Plasma energy, by material and method

C49 HfSi2 (Cmcm)
- calculated, r2SCAN, from the optical spectrum: 3.96 eV
- calculated, r2SCAN: 3.97 eV
- calculated, PBEsol: 3.81 eV
- calculated, r2SCAN, from the Fermi surface: 3.92 eV
- calculated, PBE: 3.885 eV
- measured: 1.5 eV (Drude parameters from optical data collated by Nava et al.)

TaNiTe5 (Cmcm)
- calculated, r2SCAN+rVV10, from the Fermi surface: 2.98 eV
- calculated, r2SCAN+rVV10: 2.98 eV
- measured: 2.6 eV (single crystal, along c, Drude-Lorentz fit to polarized infrared reflectance)
- measured: 3.97 eV (single crystal, along a, Drude-Lorentz fit to polarized infrared reflectance)

TlNi2Se2 (I4/mmm)
- calculated, r2SCAN, from the optical spectrum: 2.67 eV
- calculated, PBEsol: 4.066 eV
- calculated, PBE: 3.814 eV
- calculated, r2SCAN: 2.64 eV
- measured: 4.51 eV (roughly, in the basal plane, with narrow and broad Drude terms together, at 300 K, by optical reflectance, on a single crystal)

2H-NbSe2
- calculated, r2SCAN, from the Fermi surface: 1.26 eV
- calculated, r2SCAN+rVV10: 1.53 eV
- calculated, r2SCAN+rVV10, from the optical spectrum: 1.57 eV
- calculated, r2SCAN, from the optical spectrum: 2.69 eV
- measured: 2.71 eV (in the basal plane, conductivity sum rule to 8)
- measured: 1.21 eV (along c, from the integrated optical conductivity, on a single crystal)

Y-123 (Ba2YCu3O7)
- calculated, r2SCAN, from the Fermi surface: 2.26 eV
- calculated, PBEsol, from the Fermi surface: 3.21 eV
- calculated, r2SCAN: 2.26 eV
- measured: 3 eV (ceramic, from integral of optical conductivity, infrared reflectivity)
- measured: 3.1 eV (300 K, optical reflectance and EELS)

EuNi2P2 (I4/mmm)
- calculated, r2SCAN: 3.47 eV
- measured: 3.9 eV (single crystal, infrared reflectivity)

C40 VSi2 (P6222)
- calculated, r2SCAN, from the optical spectrum: 2.82 eV
- calculated, r2SCAN: 2.79 eV
- measured: 2.75 eV (from optical constants)

1T-PtSe2 (P-3m1)
- calculated, LDA: 3.106 eV
- calculated, PBE+D3(BJ): 2.932 eV
- calculated, r2SCAN+rVV10: 0.95 eV
- calculated, r2SCAN, from the optical spectrum: 1.97 eV
- measured: 1.09 eV (in the basal plane, 10 K, Drude-Lorentz fit to infrared conductivity)

FeSi-type RhSi
- calculated, r2SCAN, from the Fermi surface: 1.44 eV
- calculated, r2SCAN: 1.44 eV
- measured: 1.39 eV (Drude fit to the optical conductivity from reflectivity)

In (I4/mmm)
- calculated, PBE: 10.04 eV
- calculated, PBEsol: 10.72 eV
- calculated, r2SCAN: 10.65 eV
- calculated, LDA: 10.58 eV
- calculated, PBE+D3: 10.39 eV
- measured: 10.9 eV (unrestricted Drude plus two-Lorentz fit)

ZrB12 (Fm-3m)
- calculated, r2SCAN: 6.6 eV
- calculated, PBEsol, from the Fermi surface: 6.57 eV
- calculated, r2SCAN, from the Fermi surface: 6.67 eV
- measured: 5.5 eV (25 K, fit to reflectivity and ellipsometry)

hcp Zn
- calculated, N12: 8.791 eV
- calculated, LDA: 8.273 eV
- calculated, r2SCAN: 9.243 eV
- calculated, PBE: 9.052 eV
- calculated, PBEsol: 9.214 eV
- measured: 10.01 eV
- measured: 10 eV